DFT results

* high-temperature monoclinic CrI3: r2SCAN+rVV10 enthalpy of formation -0.64 eV/atom; vs experiment: CrI3 (hexagonal): formation enthalpy = -205 kJ/mol, or -0.5312 eV/atom (298 K)
* RbAlSiS4 [I-4]: HSE06 calculated smallest valence-to-conduction band separation at the same k-point 4.83 eV
* LaPmO3 [Cm]: r2SCAN (remark: 4f moments left out) total magnetic moment per atom 0.00 μB/atom
* tetragonal LuMn2Ge2 [I4/mmm, #139]: r2SCAN average volume per atom 17.2 Å³ per atom
* tetragonal MgBeI4 [P-42c, #112]: HSE06 calculated bandgap 4.58 eV
* tetragonal BiCdO2Cl [P4mm, #99]: rev-vdW-DF2 total magnetic moment per atom 0.00 μB/atom
* cubic MnBe4Al [F-43m, #216]: r2SCAN total magnetic moment per atom 0.00 μB/atom
* tetragonal Ba3Mn2O5Br [P4/mmm, #123]: r2SCAN+rVV10 total magnetic moment per atom 0.00 μB/atom
* CrB-type ZrPt: PBE average volume per atom 19.4 Å³ per atom; vs experiment: ZrPt (Pm-3m): volume = 18.13 Å³/atom (diffraction)
* monoclinic NaAgH2 [C2/c, #15]: r2SCAN calculated density 3.51 g cm⁻³, signed distance to the hull of all other phases (positive above) 147 meV/atom, E_coh 2.15 eV/atom
* tetragonal LuU4O4S5 [I4/mmm, #139]: r2SCAN enthalpy of formation -2.80 eV/atom
* tetragonal ScNbAl2 [I4/mmm, #139]: PBE total magnetic moment per atom 0.00 μB/atom
* trigonal SbPO3F4 [P3m1, #156]: r2SCAN+D4 enthalpy of formation -2.32 eV/atom
* orthorhombic Hg2IBr3 [Pmc2_1, #26]: r2SCAN+rVV10 total magnetic moment per atom 0.00 μB/atom
* NbSiCl8 [Immm]: r2SCAN+rVV10 enthalpy of formation -1.55 eV/atom
* monoclinic Sc3Zr5Co4Si8 [Pm, #6]: r2SCAN (remark: the magnetic order is undecided) max. atomic moment 0.80 Bohr magnetons, saturation magnetisation μ_0M_s 0.10 T, magnitude of the spin polarisation of the Fermi-level density of states 32 %, E(lowest non-FM order) − E(FM) 3 meV per magnetic atom